Simulation summary

| compound | symmetry | system | measured | method | result |
|---|---|---|---|---|---|
| Sb4As3I3 | Cm | +3% uniaxial strain along [001] | - | PBE+D3(BJ) | cell parameter a 20.78 Å; lattice constant b 4.051 Å; c 7.264 Å; ρ_calc 5.969 g/cm^3; mean nearest-neighbor separation 2.862 Å; shortest bond length from I to its first coordination sphere 3.052 Å |
| Sr₃CrO₅ | I4/mcm | - | - | PBE+U | cell parameter a 6.957 Å; c 11.42 Å |
| SnZnSSe | P6̄m2 | - | - | rev-vdW-DF2 | cell parameter a 3.879 Å; c 17.92 Å; ρ_calc 4.196 g/cm^3; mean nearest-neighbor separation 2.491 Å; shortest bond length from S to its first coordination sphere 2.242 Å; d_max from S to its first coordination shell 2.242 Å |
| ZnTa₂O₆ | C2/m | - | - | DFT (PBEsol) | cell parameter a 9.824 Å; lattice constant b 3.778 Å; c 6.500 Å; ρ_calc 7.917 g/cm^3; mean nearest-neighbor separation 1.879 Å; interaxial angle β in the conventional cell 114.5 degrees |
| ordered ZnS₀.₂₅Se₀.₅Te₀.₂₅ | P3m1 | biaxially strained by +1.6% in the (0001) plane | - | r2SCAN meta-GGA | cell parameter a 4.097 Å; c 13.14 Å; ρ_calc 5.036 g/cm^3; mean nearest-neighbor separation 2.447 Å; shortest bond length from Se to its first coordination sphere 2.463 Å; d_max from Se to its first coordination shell 2.490 Å |
| GdNi₄P₂ | P4₂/mnm | - | - | PBE+U | cell parameter a 7.119 Å; c 3.621 Å |
| HfNCl | R3̄m | - | a = 3.577, c = 27.711 Å (single crystal, single-crystal X-ray diffraction) | PBE+D3(BJ) | cell parameter a 3.564 Å; c 27.56 Å; ρ_calc 7.490 g/cm^3; mean nearest-neighbor separation 2.315 Å |
| BiSb₃SeTe₅ | Cm | biaxially strained by +1.6% in the (010) plane | - | PBE+D3(BJ) | cell parameter a 20.26 Å; lattice constant b 4.220 Å; c 7.502 Å; ρ_calc 6.738 g/cm^3; mean nearest-neighbor separation 2.984 Å; shortest bond length from Sb to its first coordination sphere 2.836 Å |